compound & space group & case & lab value & method & remark & result \\
\hline
AuAlSiSe₄ & I4̄ & - & - & AM05 & - & electron band mass 0.17 m_0 \\
Ni2AgCuIn2 & P3m1 & -1% biaxial strain in the (11-20) plane & - & GGA-PBEsol & without LO-TO splitting & highest optical phonon frequency at Γ 220 cm-1 \\
PdGeS₄ & P2/m & - & - & r2SCAN+rVV10 & without LO-TO splitting & highest optical phonon frequency at Γ 362 cm-1 \\
Cu₆SnSb & Fm3̄m & - & - & mBEEF & - & cell volume per atom 14.1 A^3/atom \\
ScInAlN₃ & P3̄m1 & - & - & GGA-PBEsol & - & θ_D from the mean sound velocity 718.4 K \\
V₃Ag & Cmmm & - & - & SevenNet-l3i5 (machine-learned potential) & - & cell volume per atom 14.9 A^3/atom \\
TiBC & P6₃/mmc & - & - & GGA-PBEsol & - & in-plane ρλ product 6.313 10⁻¹⁶ Ω m²; bulk resistivity × MFP, c direction 4.944 10⁻¹⁶ Ω m²; ν (Hill average) 0.225; polycrystalline longitudinal sound velocity 10.37 km s⁻¹; transverse wave speed c_T in a polycrystalline solid 6.173 km s⁻¹; θ_D from the mean sound velocity 1021 K \\
Ca₄AsBiO & I4mm & - & - & GGA-PBEsol & - & cell volume per atom 24.2 A^3/atom \\
LaIrPt & Imma & - & - & r2SCAN meta-GGA & without LO-TO splitting & highest optical phonon frequency at Γ 199 cm-1 \\
VMo & P4/nmm & - & - & GGA-PBEsol & - & electrical resistivity at 300 K 6.0 μΩ-cm \\
LiK2AgO2 & I4/mmm & - & - & HSE12s & - & calculated direct band gap 3.384 eV \\
SrAgIn & Imm2 & - & - & r2SCAN meta-GGA & - & cell volume per atom 27.6 A^3/atom \\
In₂Ga₄TeS₃Se₂ & Cm & - & - & rVV10 & - & cell volume per atom 27.1 A^3/atom \\
ordered Sn₀.₂₅Ge₀.₇₅ & P4̄m2 & - & - & LAK & - & enthalpy of formation 0.05 eV/atom \\
Sr₂Ir & Fm3̄m & - & - & r2SCAN meta-GGA & - & electronic density of states near the Fermi level (within about 0.4 eV) 0.672 states/eV per atom \\
CaZn₂O₃ & P31m & - & - & GGA-PBEsol & - & G_Hill 27.66 GPa; E_VRH 76.77 GPa; elastic stiffness coefficient c11 155.0 GPa; elastic stiffness coefficient c12 97.92 GPa; elastic stiffness coefficient c13 95.01 GPa \\
CaZn₅O₆ & C222 & - & - & GGA-PBEsol & - & bulk modulus B_0 131 GPa \\
NbAs & I4₁md & biaxially strained by -2% in the (110) plane & unstrained NbAs (I41md): volume = 17.39 Å³/atom (diffraction) & r2SCAN meta-GGA & - & cell volume per atom 17.0 A^3/atom \\
CdSe & Fm-3m & at 2 GPa & - & SCAN & doubtful: the average over energy may be far from the value at the Fermi level itself, and can even change the other way & electronic density of states near the Fermi level (within about 0.2 eV) 0.206 states/eV per atom; mean carrier speed at the Fermi energy 3.424 10⁵ m/s \\
Ba₂CaSr₃F₆ & C2/m & - & - & rev-vdW-DF2 & - & electronic density of states near the Fermi level (within about 0.4 eV) 0.452 states/eV per atom \\
La₂CP₃ & Imm2 & - & - & GGA-PBEsol & without LO-TO splitting & highest optical phonon frequency at Γ 689 cm-1 \\
ordered Co₂NiAl₀.₅In₂.₅ & I4/mmm & - & - & HSE06 hybrid DFT & without LO-TO splitting & highest optical phonon frequency at Γ 286 cm-1 \\
ordered W₀.₄Mo₀.₆ & R3̄m & - & - & GGA-PBEsol & - & cell volume per atom 15.5 A^3/atom \\
V₃PtN & Pm3̄m & - & - & r2SCAN meta-GGA & - & cell volume per atom 12.0 A^3/atom \\